Computed values

AM05 predicts that tetragonal Ge$_{2}$ZrSnO$_{6}$ (P4/mmm) has a theoretical lowest direct band-gap energy E$_{dir}$ of 1.555 eV.
GGA-PBEsol gives orthorhombic GaCuPCl (I2$_{1}$2$_{1}$2$_{1}$) (biaxial ε$_{∥}$ = +1%, (100) plane) a theoretical lowest direct band-gap energy E$_{dir}$ of 0.832 eV.
LAK predicts that Na2TaNbO6 (Pmm2) (at 12 GPa) has a theoretical lowest direct band-gap energy E$_{dir}$ of 2.854 eV.
HSE06@PBE predicts that NaTa3O8 (Pmmn) (-1.2% uniaxial strain along [010]) has a theoretical lowest direct band-gap energy E$_{dir}$ of 5.064 eV.
HSE gives monoclinic Mo$_{2}$W$_{2}$S$_{3}$Te$_{5}$ (Pm) (remark: doubtful: the step to a band edge, which was taken from another method's bands, may not hold here) a theoretical lowest direct band-gap energy E$_{dir}$ of 0.635 eV.
GW (G0W0 from LDA) predicts that cubic strontium hafnate has a theoretical lowest direct band-gap energy E$_{dir}$ of 6.164 eV. As measured, SrHfO3 (Pnma) has a band gap of 6.1 eV (film, spectroscopic ellipsometry).
GGA-PBEsol gives monoclinic Ge$_{3}$Si$_{3}$N$_{8}$ (C2) (uniaxial ε_[001] = -3%, ε$_{⊥}$ = 0) a theoretical lowest direct band-gap energy E$_{dir}$ of 3.248 eV.
PBE0 predicts that B1 strontium telluride (biaxial ε$_{∥}$ = -1.2%, (111) plane) has a theoretical lowest direct band-gap energy E$_{dir}$ of 3.826 eV. Experiment gives unstrained SrTe (Fm-3m) a smallest direct gap of 3.6 eV (optical spectroscopy).